First-principles data

According to r²SCAN, Si4Ge3C [Cm] has a D(E) averaged from about 0.4 eV below to about 0.4 eV above EF of 0.060 states/eV per atom, a maximum zone-centre vibrational frequency of the computational cell of 715.2 cm⁻¹ and a mixing enthalpy with respect to C2/m SiGe and C2/m SiC of 153.0 meV atom⁻¹.
At the PET-OMAD-S (machine-learned potential) level, BaCd₂PtSi [I4mm] (remark: without LO-TO splitting) shows a top zone-centre optical mode of 328 cm⁻¹.
At the r2SCAN+SOC level, InAl₃SbAs₃ [P3m1] shows a CBM effective mass of 0.12 mₑ.
At the PET-OMAD-S (machine-learned potential) level, CaIr₂SiPb [I4mm] shows a lowest Γ-point phonon frequency excluding acoustic modes (imaginary reported as negative) of 87.35 cm⁻¹.
At the MACE-MPA-0 (machine-learned potential) level, AuBO₂ [I4̄2d] shows a V/N of 10.2 Å³ per atom.
At the EAM (force field) level, WPt₅ [P6̄2m] (+3% [11̄00] uniaxial strain, lateral dimensions fixed) (remark: without LO-TO splitting) shows a top zone-centre optical mode of 139 cm⁻¹.
According to PBEsol, CeFeCoP2 [I-4m2] (remark: doubtful: the cell and its end members may not have kept one structure) has a mixing enthalpy with respect to I4/mmm CeFe₂P₂ and I4/mmm CeCo₂P₂ of 13.36 meV atom⁻¹.
At the r²SCAN level, magnesium molybdate [Cmcm] shows a harmonic mean of the directional hole effective masses of 1.367 mₑ.
At the MACE-MPA-0 (machine-learned potential) level, CoPtAl₅ [Cm] shows a V/N of 14.5 Å³ per atom.
At the HSE06+D3 level, nitrogen [P4₂/mnm] (P = 3 GPa) shows a theoretical lowest direct bandgap of 8.807 eV. When N2 (Pa-3) is measured, the optical gap is 8.5 eV (film, 6 K, VUV absorption).
At the HSE06+D3(BJ) level, HfPt3S8 [P-3m1] (+3% biaxial strain in the (0001) plane) shows a V/N of 18.5 Å³ per atom.
According to r2SCAN+rVV10, YRhNi₂ [C2/m] has a magnetic moment of 0.28 μ_B/atom.
According to PBEsol, Pb₂CdSeSTe [Cm] has a V/N of 26.9 Å³ per atom.
According to LDA, As₂SSe₂ [R3̄m] (-3% equibiaxial strain in (0001)) (remark: without LO-TO splitting) has a top zone-centre optical mode of 279 cm⁻¹.
At the HSE06 level, Ba₂LuPdO₆ [Fm3̄m] shows a theoretical energy gap of 0.00 eV.
According to AM05, Sn₂GeSi₇ [R3m] (remark: doubtful: the gap is so narrow that the bands may be crossed or inverted) has a theoretical lowest direct bandgap of 0.232 eV.
According to PBEsol, CaRhO₆Cl [P312] has a lowest Γ-point phonon frequency excluding acoustic modes (imaginary reported as negative) of 182.5 cm⁻¹.
According to r2SCAN-L, tungsten carbide [Fm3̄m] has a V/N of 10.5 Å³ per atom. Experimentally, WC (P-6m2) has a volume of 10.38 Å³/atom (diffraction).
At the PET-OMat-S (machine-learned potential) level, LaNiB2 [Amm2] shows an elastic-constant Debye temperature TD of 354.7 K.
At the PBEsol level, Sn₄ZnPbS₂Te₄ [Cm] shows a bulk modulus B of 26 GPa.
According to DD-r2SCANH, GaAlN₂ [R3m] has a theoretical lowest direct bandgap of 4.623 eV.
According to PBEsol, YLu₃Zr₂P₆ [Amm2] (-1.5% equibiaxial strain in (010)) has a D(E) averaged from about 0.4 eV below to about 0.4 eV above EF of 0.261 states/eV per atom, a strain energy of 8.685 meV atom⁻¹ and an average in-plane stress (tensile positive) of -4.975 GPa.
According to LDA, HfTeH₂ [R3m] has a Hill-averaged shear modulus GH of 68.79 GPa, a modulus of elasticity (Hill average) of 170.2 GPa, a C11 of 229.8 GPa, a C12 of 61.21 GPa, a C13 of 39.35 GPa and a C33 of 233.1 GPa.
According to evGW0@r2SCAN, HgAl₂Se₂Te₂ [C2] has a theoretical lowest direct bandgap of 2.337 eV.
According to HSE06, ScIrGa₂ [Cmcm] has a heat of formation of -0.85 eV/atom.
According to r²SCAN, SrMg₂CuGa [I4mm] has a heat of formation of -0.21 eV/atom.
At the rSCAN level, AgAl2B6 [P6/mmm] shows a heat of formation of 0.20 eV/atom.
According to HSEsol, HfS [P63/mmc] (on the lattice of TiS) has a lowest Γ-point phonon frequency excluding acoustic modes (imaginary reported as negative) of 177.5 cm⁻¹.
According to r²SCAN, Hf₂TiZr₆Ag₃ [Cmmm] (+1.5% equibiaxial strain in (001)) has a V/N of 21.2 Å³ per atom.
According to rVV10, Nowotny–Juza lithium zinc arsenide has a theoretical energy gap of 0.30 eV. When LiZnAs (F-43m) is measured, the band gap is 1.51 eV.
According to PBEsol, Ti3NbC2N2 [P4mm] (on the lattice of Ti3VC2N2) (remark: doubtful) has a phonon contribution to the basal-plane electrical resistivity at 300 K of 14.05 micro-ohm cm, a ρc (phonon-limited, 300 K) of 21.51 micro-ohm cm and a dimensionless electron–phonon coupling λel-ph of 0.608.
At the r²SCAN level, MgCdSe₂ [Pc] shows a lattice parameter a of 4.070 Å, a cell length b of 7.670 Å, a c lattice constant of 7.447 Å, a crystallographic density Dx of 4.631 g/cm³, an average nearest-neighbor distance of 2.605 Å and a lattice parameter β (conventional cell) of 114.7 °.